Computed values

crystal & symmetry & system & theory & remark & result & measured \\
\hline
Li2BiSbO6 & R3 & +0.8% biaxial strain in the (0001) plane & DFT-LDA & - & theoretical E$_{gap}$ 1.5 eV & - \\
PZT 50/50 & P4mm & under biaxial strain of -1.2% in the (001) plane & HSE & - & theoretical minimum direct band gap 3.655 eV & - \\
Be$_3$MgO$_4$ & I$\bar{4}$2m & - & MACE-MPA-0 (machine-learned potential) & - & modulus of rigidity (Hill average) 95.61 GPa; aggregate Young's modulus Y (VRH) 242.1 GPa; stiffness matrix element C11 272.7 GPa; stiffness matrix element C12 133.3 GPa; stiffness matrix element C13 134.4 GPa; stiffness matrix element C33 215.3 GPa & - \\
HfZr$_2$CN$_2$ & P3m1 & - & AM05 & - & atomic volume 12 Å^3/atom & - \\
paraguanajuatite (bismuth selenide) & - & pressurized to 3 GPa & PBE+D3 & - & atomic volume 27 Å^3/atom & Bi2Se3 (R-3m) at ambient pressure: volume 28.38 Å³/atom (diffraction) \\
α-PbO2-type SnO2 & Pbcn & - & DFT-LDA & - & theoretical minimum direct band gap 0.986 eV & SnO2 (Pbcn): band gap 3.74 eV (film, optical transmission) \\
Cd2Zn2S3Se & P3m1 & - & GGA-PBEsol & doubtful & average electronic part of the relative permittivity 6.564; long-wavelength refractive index n$_∞$ averaged over polarisation directions 2.562 & - \\
aluminum nitride & P6$_3$/mmc & - & MACE-MPA-0 (machine-learned potential) & - & atomic volume 8 Å^3/atom & AlN (P63mc): volume 10.43 Å³/atom (diffraction) \\
LaBaAlTiO$_6$ & F$\bar{4}$3m & - & GGA-PBE & - & theoretical E$_{gap}$ 2.8 eV & - \\
chromium(III) fluoride & R$\bar{3}$c & under biaxial strain of +3.6% in the (0001) plane & GGA-PBE & - & largest single-site spin moment (m$_{max}$) 2.833 Bohr magnetons & unstrained CrF3 (rhombohedral VF3 type, R-3c): ordered moment 3 μB (for Cr, neutron diffraction) \\
Ba$_2$TiNbO$_6$ & P4/mmm & - & GGA-PBEsol & - & lowest optical phonon frequency at Γ (imaginary shown as negative) 98.20 1/cm & - \\
Hf$_3$Ni$_2$Si$_3$ & Cmcm & under biaxial strain of -1% in the (001) plane & GGA-PBEsol & - & atomic volume 15 Å^3/atom & unstrained Hf3Ni2Si3 (Cmcm): volume 15.35 Å³/atom (diffraction) \\
SrZnAsI & Pmm2 & - & TPSS & - & theoretical E$_{gap}$ 1.1 eV & - \\
BeSnAs$_2$ & R3m & - & revTPSS & - & atomic volume 22 Å^3/atom & - \\
ZrCuSiAs & P4/nmm & under biaxial strain of +2% in the (001) plane & SCAN & - & theoretical E$_{gap}$ 0.0 eV & - \\
zabuyelite (lithium carbonate) & C2/c & under biaxial strain of -0.75% in the (100) plane & HSE06@PBE & - & theoretical E$_{gap}$ 7.2 eV & unstrained Li2CO3 (C2/c): optical gap 7.5 eV (roughly, between 7.1 and 7.6 eV by the onset's assumed shape, at 295 K, by reflection electron energy loss spectroscopy) \\
ZnSn$_3$O$_4$ & P4mm & - & rev-vdW-DF2 & - & CBM effective mass 0.58 m_0 & - \\
Rh$_3$O$_4$ & Fd$\bar{3}$m & fixed Co$_3$O$_4$ cell & GGA-PBEsol & - & stiffness matrix element C11 284.0 GPa; stiffness matrix element C12 698.5 GPa; stiffness matrix element C44 -308.6 GPa & - \\
Hf$_2$CN & Imma & - & GGA-PBEsol & - & electronic density of states near the Fermi level (within about 0.4 eV) 0.216 states/eV per atom; energy per atom referenced to the R$\bar{3}$m atomic arrangement -1.124 meV per atom & - \\
CdCoF4 & Cmmm & - & GGA-PBEsol & - & atomic volume 13 Å^3/atom & - \\
Li$_2$Be$_2$CTe & P4mm & - & PW91 & - & atomic volume 13 Å^3/atom & - \\
rock-salt HfN & Fm-3m & - & SevenNet-0 (machine-learned potential) & - & atomic volume 12 Å^3/atom & volume 11.53 Å³/atom (diffraction) \\
Ge$_2$PBr & - & two-dimensional crystal, biaxially strained in plane by -2.4% & GGA-PBE & - & conduction band minimum below the vacuum level 4.3 eV & - \\
CuAu-ordered Ga2PAs & P-4m2 & -1% biaxial strain in the (100) plane & DFT-LDA & - & theoretical minimum direct band gap 1.027 eV & GaP0.5As0.5 (alloy, F-43m): smallest direct gap 2.04 eV (polycrystal, 1e+17 carriers per cm³, 300 K, electroreflectance) \\